IrWO5 (Amm2, no. 38) ((001) in-plane biaxial strain of -1.6%) was studied in MACE-MPA-0 (machine-learned potential), where its total energy per atom referenced to zero strain equals 10.50 meV per atom and its mean in-plane stress σ_∥ (positive = tensile) equals -7.939 GPa.

AuPd3 (Pm-3m, no. 221) (in the AuCu3 lattice) was studied in r²SCAN (remark: without LO-TO splitting), where its highest Γ-point phonon frequency equals 301 cm^-1.

Within AM05, Pb2SnTe4 (Ama2, no. 40) is found to have a computed smallest direct gap of 0.526 eV.

Li6CdCl8 (Fm-3m, no. 225) was studied in MACE-MPA-0 (machine-learned potential) (remark: without LO-TO splitting), where its highest Γ-point phonon frequency equals 379 cm^-1.

In2CuSn (P3m1, no. 156) was studied in PBE, where its unit-cell edge length a equals 3.462 angstrom, its unit-cell parameter c equals 9.174 angstrom, its crystal density equals 7.184 g/cm³ and its average nearest-neighbor distance equals 2.888 angstrom.

Measurements on unstrained AuAl2 (Fm-3m) find a volume of 18.00 Å³/atom (diffraction). purple plague (AuAl2) (uniaxial strain ∥ [001]: -1.6%) was studied in PET-OMat-S (machine-learned potential), where its cell volume per atom equals 19 Å3/atom.

ordered Hf0.5Zr0.5N (P-6m2, no. 187) (P-6m2 ordered phase, 50% dissimilar pairs) was studied in MS2 (remark: doubtful: it includes the strain energy of another functional's geometry), where its energy relative to the P-6m2 ordering with 17% unlike pairs equals -1.936 meV per atom.

ordered MoSe1.5Te0.5 (P3m1, no. 156) (P3m1 ordered phase, 24% dissimilar pairs) was studied in PET-OMat-S+D3(BJ) (machine-learned potential), where its energy relative to the P3m1 ordering with 6% unlike pairs equals 0.301 meV per atom.

KBiO2 (R-3m) was studied in LDA, where its harmonic mean of the directional hole effective masses equals 2.224 m_0.

La2AuAgAl6 (P4mm) (-2% uniaxial strain along [010]) was studied in PBE, where its DOS within ~0.2 eV of E_F equals 0.256 states/eV per atom.

Within MACE-MPA-0 (machine-learned potential), Th2InH4 (I4/mcm, no. 140) is found to have a softest optical mode frequency at q = 0 (negative if unstable) of 41.12 cm^-1.

HfZrMoN3 (P3m1, no. 156) was studied in r²SCAN+rVV10, where its computed energy gap equals 0.0 eV.

Within SevenNet-l3i5 (machine-learned potential), MoCr3 (Cmmm, no. 65) (uniaxial strain ∥ [010]: +3%) is found to have a total energy per atom referenced to zero strain of 6.225 meV per atom and a uniaxial stress (tension positive) of 5.362 GPa.

Within PBE, cubic perovskite CsPbF3 is found to have a computed smallest direct gap of 2.711 eV.

A two-dimensional (2D) nanosheet of WVSe2Te2 (uniaxially strained by +3% along a shortest lattice vector) was studied in PW91, where its computed energy gap equals 0.0 eV.

Within PET-OMat-S (machine-learned potential), ordered ZrW0.5Mo1.5N3 (P3m1, no. 156) ((11-20) in-plane biaxial strain of +2%) is found to have a cell volume per atom of 11 Å3/atom.

Within rigid-ion Morse (force field), ordered Sn0.75Si0.25O2 (Cmmm, no. 65) (remark: without LO-TO splitting) is found to have a highest Γ-point phonon frequency of 908 cm^-1.

TiPdGe (P-62m, no. 189) was studied in rev-vdW-DF2, where its DOS within ~0.2 eV of E_F equals 0.496 states/eV per atom.

LaOs3Si2 (P6/mmm, no. 191) was studied in PBE (remark: doubtful), where its DOS within ~0.2 eV of E_F equals 0.870 states/eV per atom.

A two-dimensional (2D) nanosheet of InBiPBr was studied in PBEsol (remark: without LO-TO splitting), where its highest Γ-point phonon frequency equals 249 cm^-1.

Within PBE, TaNb2VO10 (Pm, no. 6) is found to have a distance from tantalum to the closest atom in its first coordination shell of 1.844 angstrom and a maximum distance from Ta to its first-shell neighbors of 2.241 angstrom.

ordered W0.2Mo0.8 (Fmmm, no. 69) was studied in PET-OMAD-S (machine-learned potential), where its cell volume per atom equals 15 Å3/atom.

Within WC, a two-dimensional (2D) nanosheet of WTe2 (+2% in-plane biaxial strain) is found to have an EA of 4.0 eV.

Experiment gives C (P63/mmc) at ambient pressure a = 2.49, c = 4.144 Å (diffraction). Experiment gives C (fcc) at ambient pressure a density of 3.515 g/cm³. Within PBEsol, lonsdaleite (C) (P63/mmc) (at 4 GPa) is found to have a unit-cell edge length a of 2.494 angstrom, a unit-cell parameter c of 4.152 angstrom, a crystal density of 3.568 g/cm³, an average nearest-neighbor distance of 1.531 angstrom, a distance from carbon to the closest atom in its first coordination shell of 1.531 angstrom and a maximum distance from C to its first-shell neighbors of 1.554 angstrom.

Sn3Si4Ge7 (R3m, no. 160) (R3m ordered phase, 43% dissimilar pairs) was studied in GFN1-xTB (tight binding), where its cell volume per atom equals 25 Å3/atom.

Within GFN1-xTB (tight binding), Si5C3Ge2 (R3m, no. 160) ((0001) in-plane biaxial strain of +3%) is found to have a cell volume per atom of 16 Å3/atom.

Within SevenNet-l3i5 (machine-learned potential), Ta2MoOs (Fm-3m, no. 225) is found to have a softest optical mode frequency at q = 0 (negative if unstable) of 107.6 cm^-1.

LiGaCl4 (C2/m, no. 12) was studied in HSE06@PBE, where its computed energy gap equals 4.5 eV.

YC2 (P6/mmm) (on the lattice of YB2) was studied in PW91, where its DOS within ~0.2 eV of E_F equals 0.447 states/eV per atom.

Within PBEsol, ZrNbC2 (R-3m, no. 166) is found to have a DOS within ~0.2 eV of E_F of 0.295 states/eV per atom.

Within LDA, Pb4C3Ge (P3m1) (remark: doubtful: it includes the strain energy of another functional's geometry) is found to have a ΔE_f of 1.3 eV/atom.

Within GFN1-xTB (tight binding), B2NP (P3m1, no. 156) (uniaxial strain ∥ [0001]: +2%) (remark: without LO-TO splitting) is found to have a highest Γ-point phonon frequency of 912 cm^-1.